Simulation summary

As measured, Te (P3121) has a = 4.457, c = 5.927 Å (hexagonal). According to rVV10, trigonal Te [P3$_{1}$21] has a cell parameter a of 4.529 Å and a lattice parameter c of 6.032 Å. Measurements on As3Sn4 (R-3m) find a = 4.09, c = 36.06 Å (laitakarite type). At the BLYP level, As$_{3}$Sn$_{4}$ [R-3m] shows a cell parameter a of 4.257 Å and a lattice parameter c of 39.115 Å. At the r2SCANh level, Ho-211 (BaCuHo$_{2}$O$_{5}$) (remark: in its own antiferromagnetic order; 4f moments left out) shows a net magnetization of 0.00 μB/atom. In the lab, Bi2Fe4O9 (Pbam) shows a band gap of 2.1 eV (approximate value). At the revPBE level, mullite-type Bi$_{2}$Fe$_{4}$O$_{9}$ shows a computed band gap of 0.85 eV. Experimentally, MgAg (Pm-3m) has a formation enthalpy of -37.6 kJ/mol (B2). At the optB88-vdW level, B2 MgAg [Pm-3m] shows an E$_{f}$ of -0.27 eV/atom. As measured, BaO9Si3Ti (P-6c2) has a bulk modulus of 117.9 GPa (benitoite, low-pressure hexagonal, single crystal, single-crystal X-ray diffraction compression). At the r2SCAN+rVV10 level, benitoite-type BaO$_{9}$Si$_{3}$Ti shows a compression modulus of 124 GPa. In experiments on Al2O3 (R-3c), the volume is 8.48 Å³/atom (diffraction). According to AM05, α-Al$_{2}$O$_{3}$ [R-3c] has a mean atomic volume of 8.6 Å³/atom. Measurements on Ca (Fm-3m) find a = 5.58 Å. According to optB86b-vdW, fcc Ca has a cell parameter a of 5.454 Å. At the HSE level, OsO2 [P42/mnm] shows a spin contribution to the Os magnetic moment of 0.88 Bohr magnetons. When RuS2 (Pa-3) is measured, a = 5.6 Å (pyrite, 298 K, X-ray diffraction). At the LDA level, pyrite-type RuS$_{2}$ [Pa-3] shows a cell parameter a of 5.550 Å. As measured, S2Sn (P-3m1) has an electronic permittivity of 5.7 (along c, infrared reflectivity). According to HSE, 2H-S$_{2}$Sn has an electronic dielectric constant of 5.27. At the MS2 level, double perovskite Ba$_{2}$NiO$_{6}$W shows an E$_{f}$ of -2.47 eV/atom.